Computed values

The (110) surface of MnNiAl2 (P4/mmm) (5.9 Å film) was studied in PBEsol, where its net magnetization equals 0.74 μB per atom.

Within HSE06, TiHfBr₅Cl₃ (P1) (remark: doubtful: it includes the strain energy of another functional's geometry) is found to have an energy of mixing ΔE_mix (reference states: HfTiCl₈ and HfTiBr₈, both in space group P2) of 1.534 meV/atom.

Mo substituting for Nb in KNaTaNbO6 (F-43m) (1 in 4) was studied in PBEsol (remark: doubtful), where its energy of substitution equals 2.75 eV.

Within PBE+D3(BJ), WMoS2Se2 (P-6m2) (under +1.5% of biaxial strain in the (0001) plane (on the ordered crystal's own axes)) is found to have a computed largest eigenvalue gap in the neighborhood of the Fermi level of 0.314 eV and a computed gap between the highest occupied and lowest unoccupied levels of 0.314 eV. Measurements on WMoS2Se2 (alloy, P63/mmc) find an optical gap of 1.74 eV (nanostructure, UV-Vis absorbance).

Within r2SCAN, Ag3PtAu2 (C2) is found to have an average distance from Ag to its 12 nearest neighbors of 2.882 Å and an average distance from Pt to its 12 nearest neighbors of 2.879 Å.

Selenium-site phosphorus in 1T-tantalum diselenide (doped with 25% phosphorus and biaxially strained by -2.25% in the (0001) plane) was studied in PBE+D3(BJ), where its density of electronic states g(E) within roughly 0.4 eV on either side of the Fermi level equals 0.432 states/eV per atom.

A neutral S interstitial in Cd2Zn2SSe3 (Pm) (32-atom cell, from the pure elements) was studied in PBEsol, where its E_f equals 1.14 eV.

Within PBE0@PBE, a (001) slab of YNbO₄ (yttrium niobate) (P2/c) (10.5 Å slab) is found to have a CBM depth below vacuum of 2.53 eV.

Within PBEsol, SnCs₂BrCl₅ (I4mm) is found to have a polycrystalline transverse sound velocity of 1.284 km/s and a Debye characteristic temperature from elastic data of 134.4 K.

orthorhombic iron ditelluride(001) surface (7.8 Å slab) was studied in r2SCAN (remark: doubtful), where its CBM depth below vacuum equals 4.77 eV.

HgCdTe₂(11-20) surface (P3m1) (4.7 Å slab) was studied in PBE, where its surface energy per unit area equals 0.11 J m-2.

GeSc2S4 (I-4m2) was studied in PBEsol, where its lattice constant a equals 5.186 Å, its length of lattice vector c equals 10.34 Å, its density equals 3.473 g/cc, its mean NN distance equals 2.535 Å and its min. internuclear distance equals 2.514 Å.

Within HSE06@PBE, AgBP₂S₆ (C2) is found to have a computed band gap of 2.07 eV.

ZnCd₄S₃Se₂(100) surface (Imm2) (8.2 Å slab) was studied in HSE06+D3(BJ), where its computed direct gap Eg,dir equals 2.683 eV.

Zr₂Hf₃S₉Se (Cm) was studied in PET-OMat-S+D3(BJ) (machine-learned potential), where its V/N equals 22.0 Å³/atom.

Within PBE, D023 titanium trialuminide(100) surface (I4/mmm) (7.8 Å slab) is found to have a work function φ of 4.36 eV.

Within PBE0, boron-site tin in LiBSiO₄ (I-4) (1 of 5 replaced) is found to have a computed largest eigenvalue gap in the neighborhood of the Fermi level of 3.924 eV, a computed gap between the highest occupied and lowest unoccupied levels of 2.030 eV, a total spin magnetic moment of the cell of 1 Bohr magnetons and a maximum spin magnetic moment on a single atom of 0.295 Bohr magnetons.

ScGa3N4 (Pm-3m) was studied in PBE0, where its computed band gap equals 1.80 eV.

Within PBE, Y substituting for Hf (next to 6 Si and 4 Ta) in HfTaSi (Amm2) (8.33% Y) is found to have a lattice constant a of 4.482 Å, a unit cell dimension b of 3.530 Å, a length of lattice vector c of 13.45 Å, an average of the 10 shortest interatomic distances from the doping site of 2.962 Å and a ΔV_atom/V_atom of 0.898 %.

Within LDA, hcp indium(0001) surface (13.2 Å slab) is found to have a work function φ of 4.11 eV. In the lab, In (I4/mmm) shows a work function of 4.1 eV (approximate).

Al₅AsSbP₃ (Pm) was studied in PET-OMAD-S (machine-learned potential), where its incompressibility equals 71 GPa.

ferroelectric lithium tantalate(11-20) surface (7.7 Å slab) was studied in PBEsol, where its CBM depth below vacuum equals 3.88 eV.

A (11-20) slab of MgSnN₂ (magnesium tin nitride) (R3m) (10.1 Å slab) was studied in LDA, where its CBM depth below vacuum equals 5.02 eV.

D019 AlMg₃ was studied in revPBE+D3(BJ), where its density of electronic states g(E) within roughly 0.4 eV on either side of the Fermi level equals 0.426 states/eV per atom.